DFT-r2SCAN predicts that Zr₂TiAl (Fm3̄m, #225) has a mean Bader charge (Zr) of 0.60 e, a mean Bader charge (Ti) of 0.15 e and a mean Bader charge (Al) of -1.36 e.
DFT-r2SCAN gives ThPd₂Ge₂ (I4/mmm, #139) a mean Bader charge (Th) of 1.88 e, a mean Bader charge (Pd) of -0.65 e and a mean Bader charge (Ge) of -0.29 e.
DFT-r2SCAN gives Ba₂YbSbO₆ (Fm3̄m, #225) an effective density of valence states at 300 K of 2.4e+20 per cm³, a distance to the next valence band of its spin of 0.06 eV and a distance to the valence top of the other spin of 0.48 eV.
DFT-r2SCAN gives Ti₇MoN₈ (Fm3̄m, #225) an absorption of a small sphere in water (400 to 700 nm) of 42 μm²/μm³ and an absorption of a small sphere in water (700 to 1350 nm) of 2.0 μm²/μm³.
DFT-r2SCAN predicts that EuZnSi (P6₃/mmc, #194) (remark: metallic, and in good metals electrons carry most of the heat) has a bulk over shear modulus of 1.23, a longitudinal sound speed of 4.48 km/s, a transverse sound speed of 2.80 km/s, a mean sound speed of 3.08 km/s, a Debye temperature of 327 K and a minimum lattice thermal conductivity of 0.71 W/(m K).
DFT-r2SCAN gives CsV₃O₈ (P2₁/m, #11) an elastic constant (C11) of 85.5 GPa, an elastic constant (C12) of 33.9 GPa, an elastic constant (C13) of 12.1 GPa, an elastic constant (C22) of 65.3 GPa, an elastic constant (C23) of 8.5 GPa and an elastic constant (C33) of 51.8 GPa.
r2SCAN shifted to the HSE06 gap predicts that Ag₂MgF₄ (Cmmm, #65) has a refractive index at 589 nm (along a) of 1.59, a refractive index at 589 nm (along b) of 1.55 and a refractive index at 589 nm (along c) of 1.61.
DFT-r2SCAN gives V₄W₄Mo₅ (C2/m, #12) a resistivity times mean free path along worst axis of 10.1 ×10⁻¹⁶ Ω m².
r2SCAN+rVV10 predicts that GaPSe₄ (P222, #16) has a mean Bader charge (Ga) of 1.09 e, a mean Bader charge (P) of 0.52 e and a mean Bader charge (Se) of -0.40 e.
r2SCAN+rVV10 predicts that Rb3AgU2Se6 (C2/m) has a mean Bader charge (Rb) of 0.79 e, a mean Bader charge (Ag) of 0.43 e, a mean Bader charge (U) of 1.98 e and a mean Bader charge (Se) of -1.12 e.
DFT-r2SCAN predicts that Ba₂SnIr₃O₁₂ (C2, #5) has a distance to the next valence band of its spin of 0.00 eV.
r2SCAN+U predicts that BaMnUO₆ (P312, #149) has an electron density of states mass of 9.9 m_e, an effective density of conduction states at 300 K of 7.8e+20 per cm³, a distance to the next conduction band of its spin of 0.00 eV, a distance to the conduction bottom of the other spin of 0.12 eV, a hole mass of 5.5 m_e and a hole density of states mass of 9.1 m_e.
DFT-r2SCAN gives Ta₃AsTe₃ (P6₃/m, #176) a resistivity times mean free path along worst axis of 87.7 ×10⁻¹⁶ Ω m².
DFT-HSE06 gives C10H8N2O (P-1) a theoretical least direct gap of 3.23 eV and a theoretical band gap with spin-orbit coupling of 3.19 eV.
DFT-r2SCAN gives AuGa (I4/mcm, #140) a theoretical band gap of 0.0 eV. As measured, AuGa (Pnma) has a band gap of 0 eV (a metal, no gap).
r2SCAN+rVV10 predicts that C12H12N4NiO4 (Fddd) has a nearest neighbours (N–H) of 1.01 Å, a nearest neighbours (C–H) of 1.08 Å, a nearest neighbours (C–O) of 1.26 Å, a nearest neighbours (C–N) of 1.35 Å and a nearest neighbours (Ni–N) of 2.05 Å.
r2SCAN + spin-orbit coupling gives Pb₆O₄(BO₃)(NO₃) (Pmmn, #59) a r2SCAN gap with the coupling of 2.45 eV.
DFT-r2SCAN predicts that PtCuZn₂ (Pmmn, #59) has a reflectance (450 nm) of 53 %, a reflectance (550 nm) of 65 %, a reflectance (633 nm) of 77 % and a reflectance (650 nm) of 78 %.
DFT-r2SCAN gives La₄RhAgAu₂ (R3̄m, #166) a volume of 26 Å³/atom.
DFT-r2SCAN gives YPd4Sn12 (Im-3) a bulk modulus of 80 GPa.
DFT-HSE06 gives SrCa₂IrO₅ (Immm, #71) a sizes of the largest moments within atomic spheres (Ir) of 0.40 μB and a sizes of the largest moments within atomic spheres (O) of 0.31 μB.
r2SCAN+rVV10 gives La₄IrTeSe₂ (P2/m, #10) a field gradient Vzz (Te) of 2.42 ×10²¹ V/m² and a field gradient's asymmetry (Te) of 0.60.
DFT-r2SCAN gives CuAg₆Au₅ (Immm, #71) an interband ε2 (3 eV) of 6.6 and an interband ε2 (5 eV) of 4.5.
DFT-r2SCAN gives Ca₂Zn₂Al₃ (C2/m, #12) a states at the Fermi level of 0.43 per eV per atom.
DFT-r2SCAN gives IrZn4 (I4/m) a mean Bader basin volume (Ir) of 20.1 Å³ and a mean Bader basin volume (Zn) of 12.2 Å³.
r2SCAN+rVV10 predicts that RbCe₂Se₆ (Immm, #71) has an electrons per atom (filled shells, Rb 4p) of 6.0, a band centre from the Fermi level (filled shells, Rb 4p) of -11.25 eV, an electrons per atom (filled shells, Ce 5d) of 2.0, an electrons per atom (filled shells, Ce 4f) of 1.0, a band centre from the Fermi level (filled shells, Ce 4f) of -0.82 eV and an electrons per atom (filled shells, Se 4p) of 4.4.
DFT-r2SCAN predicts that BaSr10Ca6 (P-31m) has a volume of 53 Å³/atom.
DFT-r2SCAN gives LaIrAl (Pbcm) a mean interband ε2 from 800 to 2500 nm of 24.
DFT-r2SCAN gives Li₄Rh₂TlIn (P4̄m2, #115) a width of hyperbolic range of 0.00 eV and a mean interband ε2 from 800 to 2500 nm of 30.
r2SCAN+rVV10 predicts that Ag2MnInSe4 (I-4) has a mean Bader charge (Ag) of 0.35 e, a mean Bader charge (Mn) of 1.12 e, a mean Bader charge (In) of 1.13 e and a mean Bader charge (Se) of -0.74 e.
DFT-r2SCAN predicts that V6FeIn (Pm-3) has a permittivity at 633 nm (ε1) of -8.5 and a permittivity at 633 nm (ε2) of 27.
r2SCAN shifted to the HSE06 gap + spin-orbit coupling gives Na2Bi(CO3)(PO4) (P21/m) an onset of direct absorption at 1 per μm of 4.44 eV, a theoretical onset above band gap of 0.06 eV, an onset of direct absorption at 10 per μm of 4.55 eV, a direct absorption at 589 nm of 0.00 per μm and an efficiency of an ideal solar cell 0.5 μm thick by direct absorption of 0.0 %.